First-principles data

Within DFT (PBEsol), ordered KAgSe0.5Te0.5 (P4mm, tetragonal) is found to have a lowest optical phonon frequency at Γ (imaginary shown as negative) of 17.81 cm-1. Within DFT (PBE), antifluorite Na2S (Fm-3m) (+1.6% biaxial strain in the (001) plane) is found to have a lowest optical phonon frequency at Γ (imaginary shown as negative) of 175.0 cm-1. aragonite-type lanthanum borate (6 GPa) was studied in DFT (r2SCAN) (remark: without LO-TO splitting), where its highest Γ-point phonon frequency equals 1402 cm-1. ordered Cd0.5Mg0.5Se0.5Te0.5 (P4/mmm, tetragonal) was studied in DFT (PBE), where its mean atomic volume equals 25.4 A^3/atom. TaNbN2 (Amm2) (+1% uniaxial strain along [100], other dimensions held) was studied in DFT (PBE), where its density of states within about 0.4 eV of the Fermi energy equals 0.182 states/eV per atom, its total energy per atom referenced to zero strain equals 1.912 meV atom⁻¹ and its uniaxial stress (tension positive) equals 6.151 GPa. Within PW91, Sn5SiGe6 (P31m, trigonal) (+1% isotropic strain within the (0001) plane) is found to have a total energy per atom referenced to zero strain of 1.893 meV atom⁻¹ and a mean in-plane normal stress in the tension-positive convention of 1.084 GPa. Within DFT-LDA, silver (Ag) (R-3m, rhombohedral) (+3% uniaxial strain parallel to [1-100]) is found to have a density of states within about 0.2 eV of the Fermi energy of 0.283 states/eV per atom, an average band velocity magnitude at EF of 13.11 10⁵ m/s and a uniaxial stress (tension positive) of 3.096 GPa. Within hybrid DFT (HSE06), a two-dimensional (2D) nanosheet of SnZrS2Se2 is found to have an electron affinity χ of 6.16 eV. In4Ga3P6As (R3m, rhombohedral) was studied in PET-OMat-S (machine-learned potential), where its formation energy per atom equals -0.27 eV/atom. Mo2Ni3Ag3 (Pm, monoclinic) was studied in PET-OMat-S (machine-learned potential), where its lowest optical phonon frequency at Γ (imaginary shown as negative) equals 64.93 cm-1. Within DFT (PBEsol), ordered Ba0.5Sr0.5ZrO3 (P4/mmm, tetragonal) (+2% isotropic strain within the (001) plane) (remark: doubtful) is found to have a total energy per atom referenced to zero strain of 12.15 meV atom⁻¹. barium hydride (BaH2) (Fm-3m, cubic) was studied in HSE06@PBE, where its calculated minimum direct energy gap equals 3.094 eV. palladium(II) bromide (PdBr2) (C2/c, monoclinic) was studied in PBE+D3(BJ), where its mean atomic volume equals 26.8 A^3/atom. As measured, it has a volume of 27.39 Å³/atom (diffraction). MoIr (P-3m1) was studied in DFT (PBE) (remark: doubtful: it includes the strain energy of another functional's geometry), where its formation energy per atom equals -0.05 eV/atom. Within DFT (PBE), Cd3HgZn2Se6 (P3m1, trigonal) (+1.5% isotropic strain within the (0001) plane) is found to have a strain component in the direction normal to (0001) of -1.062 %. lepidocrocite (HFeO2) (Cmcm, orthorhombic) (2.5 GPa) was studied in DFT (r2SCAN) (remark: not the ground state; doubtful: the cell's symmetry or starting geometry may have kept it from a lower structure), where its mean atomic volume equals 8.6 A^3/atom. Experimentally, HFeO2 (Cmcm) at ambient pressure has a volume of 9.26 Å³/atom (diffraction). Within PET-OMat-S (machine-learned potential), Mo7Rh3 (P3m1) (remark: without LO-TO splitting) is found to have a highest Γ-point phonon frequency of 251 cm-1. CuH2N (I-4, tetragonal) (2 GPa) was studied in optB88-vdW, where its mean atomic volume equals 9.7 A^3/atom. Mg7Ta (Fm-3m, cubic) (+2% uniaxial strain parallel to [001]) was studied in DFT (PBE) (remark: doubtful), where its density of states within about 0.2 eV of the Fermi energy equals 0.403 states/eV per atom. CdZnS2 (P3m1) (-1% biaxial strain in the (0001) plane) was studied in PET-MAD-S 1.6 (machine-learned potential), where its total energy per atom referenced to zero strain equals 1.499 meV atom⁻¹ and its mean in-plane normal stress in the tension-positive convention equals -1.084 GPa. Within DFT (PBEsol), LiAuTa2O6 (R3, rhombohedral) (same cell size and shape as LiAgTa2O6) is found to have an orientationally averaged effective hole mass (harmonic average) of 1.424 m₀. ordered In0.5Ga0.5P0.5Sb0.5 (R3m, rhombohedral) was studied in PET-OMat-S (machine-learned potential), where its mean atomic volume equals 28.1 A^3/atom. Within PW91, TaCoGe2Si2 (R3m, rhombohedral) is found to have a density of states within about 0.2 eV of the Fermi energy of 0.381 states/eV per atom. ordered Ga0.5In0.5YN2 (P2/m, monoclinic) was studied in MACE-MPA-0 (machine-learned potential), where its lowest optical phonon frequency at Γ (imaginary shown as negative) equals -42.93 cm-1. CsLiCoF4 (P4/mmm, tetragonal) (4.5 GPa) was studied in DFT (r2SCAN) (remark: doubtful), where its total magnetic moment per atom equals 0.14 μ_B/atom. Nb4Pd3P8 (P-4m2, tetragonal) (9 GPa) was studied in DFT (PBE), where its a equals 3.538 angstrom, its c-axis length equals 17.55 angstrom, its density ρ equals 7.098 g/cm3, its average nearest-neighbor distance ⟨dNN⟩ equals 2.477 angstrom, its min. P–1NN distance equals 2.348 angstrom and its distance from phosphorus to the furthest atom in its first coordination sphere equals 2.658 angstrom. ordered CdS0.5Se0.5 (P3m1, trigonal) (same cell size and shape as Hg2SSe) was studied in PET-OMat-S (machine-learned potential), where its lowest optical phonon frequency at Γ (imaginary shown as negative) equals 41.89 cm-1. NiFe (P-6m2, hexagonal) (uniaxial [1-100] strain of -2.4%, laterally clamped) was studied in DFT (PBEsol), where its total magnetic moment per atom equals 1.52 μ_B/atom. In experiments on unstrained Fe0.5Ni0.5 (alloy, Fm-3m), the saturation moment per atom is 1.69 μB (experimental value quoted from Swartzendruber et al.). wurtzite aluminum arsenide (P63mc, hexagonal) was studied in LAK, where its Voigt–Reuss–Hill shear modulus equals 46.83 GPa, its VRH Young's modulus equals 115.7 GPa, its elastic modulus C11 equals 142.1 GPa, its elastic modulus C12 equals 45.93 GPa and its elastic modulus C13 equals 29.53 GPa. Experimentally, AlAs (F-43m) has a shear modulus of 44 GPa and a Young's modulus of 116 GPa. Ge2Y2Te5 (P-3m1) (+1.5% biaxial strain in the (0001) plane, other dimensions held) was studied in r2SCAN+rVV10, where its calculated minimum direct energy gap equals 1.036 eV. ordered ZnS0.75Se0.25 (P3m1, trigonal) (+1% isotropic strain within the (11-20) plane) was studied in PBEsol+D3(BJ)+SOC, where its calculated minimum direct energy gap equals 1.333 eV. antiperovskite tetracobalt nitride was studied in DFT (PBEsol), where its elastic modulus C44 equals 90.84 GPa, its largest atomic spin magnetic moment equals 1.932 Bohr magnetons, its Poisson's ratio (Hill) equals 0.306, its polycrystalline P-wave velocity equals 6.945 km/s, its transverse elastic wave velocity in the polycrystal equals 3.674 km/s and its Debye characteristic temperature from elastic data equals 569.7 K. As measured, Co4N (Pm-3m) has an ordered moment of 1.48 μB (film, for Co, 300 K, XMCD).